{"formula": "Mg₂ZnO₃", "sg": "P3m1, #156", "xc": "PET-OMat-S (machine-learned potential)", "average volume per atom [Å3/atom]": 12}
{"formula": "BiNbTe₄", "sg": "Imma, #74", "case": "+1% (010) biaxial strain", "xc": "PET-OMAD-S (machine-learned potential)", "strain energy [meV/atom]": 0.281, "direction-averaged in-plane stress σip (positive for tension) [GPa]": 0.226}
{"formula": "HfTiGeSi3", "sg": "C2", "xc": "DFT (PBE)", "average volume per atom [Å3/atom]": 16}
{"formula": "Zr₂CuSe₄", "sg": "Fd3̄m, #227", "xc": "DFT (PBEsol)", "density of electronic states g(E) within roughly 0.4 eV on either side of the Fermi level [states/eV per atom]": 0.377}
{"formula": "Ti₂Cl₃Br₃", "case": "ultrathin sheet", "xc": "r2SCAN meta-GGA", "remark": "doubtful", "ionisation energy [eV]": 5.8}
{"formula": "SnZnO₂", "sg": "R3m, #160", "xc": "r2SCAN+D3(BJ)", "remark": "doubtful: it includes the strain energy of another functional's geometry", "ΔEf [eV/atom]": -1.3}
{"formula": "rock-salt rubidium bromide", "sg": "Fm3̄m, #225", "xc": "PET-OMat-S+D3(BJ) (machine-learned potential)", "remark": "without LO-TO splitting", "top zone-centre optical mode [1/cm]": 87, "measured": "RbBr (Fm-3m): highest zone-centre phonon 88 cm⁻¹ (film, far-infrared transmission)"}
{"formula": "fcc aluminum", "xc": "SCAN", "density of electronic states g(E) within roughly 0.2 eV on either side of the Fermi level [states/eV per atom]": 0.388, "average Fermi velocity [10⁵ m/s]": 14.57}
{"formula": "CuSn₂", "sg": "I4/mmm, #139", "xc": "DFT (PBEsol)", "average volume per atom [Å3/atom]": 21}
{"formula": "chromium silicon telluride", "case": "ultrathin sheet", "xc": "RPBE", "E_vac − E_CBM [eV]": 4.3}
{"formula": "Ag5CuSn2", "sg": "P21/m", "case": "-1.2% uniaxial strain along [001]", "xc": "r2SCAN meta-GGA", "density of electronic states g(E) within roughly 0.4 eV on either side of the Fermi level [states/eV per atom]": 0.240}
{"formula": "CuCo₄AlSe₈", "sg": "F4̄3m, #216", "case": "uniaxial [111] strain of -0.5%", "xc": "DFT (PBE)", "remark": "doubtful: the gap is so narrow that the bands may be inverted", "directional harmonic mean hole mass ⟨1/mh*⟩⁻¹ [m_0]": 0.747}